Calculations on monoclinic Sn3GeO4 [No. 6] with HSE06 yield a computed direct band gap of 2.690 eV.
Calculations on orthorhombic BaCa3Se4 [No. 65] (on the lattice of BaCa3S4) with DSH yield a computed direct band gap of 3.092 eV.
With r2SCAN+D4, we obtain for trigonal In2Al4P3As3 [No. 156] a computed direct band gap of 1.423 eV.
With DD-r2SCANH, we obtain for orthorhombic Rb2K2Sr3CaP4 [No. 42] a computed direct band gap of 2.554 eV.
When unstrained ZnO (P63mc) is measured, the band gap is 3.2 eV (300 K). Calculations on ZnO [I4cm] (-3% biaxial strain in the (110) plane) with HSE06 yield a computed direct band gap of 2.723 eV.
Calculations on orthorhombic Cu2ZnTiS2Se2 [No. 42] with LDA yield a computed direct band gap of 0.645 eV.
Calculations on ScKTe2 [R3m] with HSE06 yield a computed direct band gap of 2.009 eV.
With M08-HX, we obtain for Ga3Al5N8 [P3m1] a computed direct band gap of 7.290 eV.
Calculations on tetragonal AgAlSiTe4 [No. 82] with DD-RSH-CAM yield a computed direct band gap of 2.497 eV.
With HSE06, we obtain for FrNaHgS2 [I-4m2] a computed direct band gap of 1.672 eV.
In the lab, NaInO2 (R-3m) shows a band gap of 3.9 eV (rhombohedral delafossite, powder, diffuse reflectance spectroscopy). With PBEsol+U, we obtain for rhombohedral NaInO2 [No. 166] a computed direct band gap of 2.019 eV.
Calculations on hexagonal BiSF [No. 186] with HSE06 yield a computed direct band gap of 2.671 eV.
In experiments on Se (P3221) at ambient pressure, the smallest direct gap is 1.95 eV (at an unstated temperature). With HSE06+D3, we obtain for rhombohedral Se [R-3] (at 8 GPa) a computed direct band gap of 1.716 eV.
Calculations on AgHfNbO5 [C2/c] (on the lattice of AgHfVO5) with evGW@r2SCAN yield a computed direct band gap of 4.371 eV.
With evGW0@r2SCAN, we obtain for cubic NbRhSn [No. 216] (-0.75% uniaxial strain along [111]) a computed direct band gap of 1.558 eV.
Calculations on trigonal Mg3Cd3Se5Te [No. 156] with mBJ yield a computed direct band gap of 1.674 eV.
Calculations on orthorhombic MgSe2 [No. 58] with DD-PBE0 yield a computed direct band gap of 2.071 eV.
With PBE0, we obtain for monoclinic Mg4STe3 [No. 8] (-1% biaxial strain in the (001) plane) a computed direct band gap of 3.446 eV.
Calculations on trigonal K3HCl2 [No. 164] with LDA yield a computed direct band gap of 3.846 eV.
With LDA, we obtain for trigonal Al6AsSb5 [No. 156] a computed direct band gap of 0.420 eV.
Calculations on monoclinic AgCNS with BLYP yield a computed direct band gap of 2.624 eV.
Calculations on O1-NiO2 [P-3m1] with rSCAN yield a computed direct band gap of 1.424 eV.
Calculations on CdI2-type SiS2 with DD-RSH-CAM yield a computed direct band gap of 3.070 eV.
Calculations on tetragonal AgGaGeO4 [No. 82] with LDA yield a computed direct band gap of 1.395 eV.